Calculated properties

Experimentally, K2Si2O5 (Cc) has a formation enthalpy of -2508.7 kJ/mol, or -2.889 eV/atom (monoclinic, 298 K). We ran r²SCANh on K2Si2O5 (Cc) and found that its energy of formation is -2.75 eV/atom.

Experimentally, BP (F-43m) has a zone-centre LO phonon of 103.4 meV (zincblende, 300 K, Raman). We ran HSEsol on zinc-blende BP and found that its highest phonon at Γ with LO-TO splitting is 855 cm⁻¹ and its LO phonon at Γ is 855 cm⁻¹.

Experimentally, Ba3Ta2Se9 (P21/c) has a band gap of 1.6 eV (monoclinic Ba3TM2Se9 type, powder, 298 K, UV-vis diffuse reflectance). We ran r²SCAN+rVV10 on Ba₃Ta₂Se₉ (P2₁/c, no. 14) and found that its calculated least direct gap is 1.51 eV.

Experiment gives Bi2O2Se (I4/mmm) a = 3.886, c = 12.207 Å (high-resolution X-ray diffraction). We ran rVV10 on Bi₂O₂Se (I4/mmm, no. 139) and found that its lattice constant a is 3.955 Å and its lattice constant c is 12.490 Å.

In experiments on LiB3O5 (Pna21), the volume is 9.06 Å³/atom (298 K, diffraction). When LBO (LiB3O5) (Pna21) is calculated with revPBE+D3, the volume is 9.0 Å³/atom.

When OsO₂ (P4₂/mnm, no. 136) is calculated with revPBE+D3, the net moment is 0.00 μB/atom.

In experiments on BiNbO4 (P-1), the optical gap is 3.36 eV (at an unstated temperature, by diffuse reflectance, on a polycrystal). When alpha-BiNbO₄ is calculated with r²SCAN0, the calculated least direct gap is 5.52 eV.

When L12 Ni₃Al is calculated with revPBE, the volume is 11.6 Å³/atom.